DFT results

Within PET-MAD-S 1.6 (machine-learned potential), Ag3 As1 O4 [P-43n, no. 218] is found to have a V/N of 15 A^3/atom. Measurements on it find a volume of 14.31 Å³/atom (diffraction).
Within r²SCAN, In2Ga2AlSb5 [C2221] is found to have a V/N of 31 A^3/atom.
C18H12N4 [P-1] (at 1.5 GPa) was studied in r²SCAN+D3(BJ), where its V/N equals 10 A^3/atom. When C18H12N4 (P-1) at ambient pressure is measured, the volume is 11.19 Å³/atom (295 K, diffraction).
As3 B1 In2 [I4/mmm, no. 139] was studied in PBEsol, where its V/N equals 19 A^3/atom.
Au2 In1 Sb2 [P6$_{3}$/mmc, no. 194] was studied in r²SCAN, where its V/N equals 25 A^3/atom.
Within PBEsol, Ag1 Ca2 [Pnma, no. 62] is found to have a V/N of 32 A^3/atom.
δ-WN [P-6m2] (+3% uniaxial strain along [0001]) was studied in PET-OMAD-S (machine-learned potential), where its V/N equals 10 A^3/atom. As measured, unstrained WN (P-6m2) has a volume of 10.23 Å³/atom (diffraction).
Ga5As2Sb3 [I-4m2] (+0.8% uniaxial strain along [110]) was studied in HSE06, where its V/N equals 26 A^3/atom.
Within r²SCAN+SOC, Ag1 Ir6 Pt1 [P4/mmm, no. 123] is found to have a V/N of 15 A^3/atom.
Al2 Mn3 Pd1 Zr2 [P3m1, no. 156] was studied in r²SCAN (remark: doubtful), where its V/N equals 17 A^3/atom.
Within rVV10, C$_{3}$H$_{3}$BrN$_{2}$O$_{3}$ [P2$_{1}$/m, no. 11] (+0.5% (001) biaxial strain) is found to have a V/N of 12 A^3/atom.
Within PET-OMat-S (machine-learned potential), C1 Ru1 Ti2 [P6$_{3}$/mmc, no. 194] is found to have a V/N of 13 A^3/atom.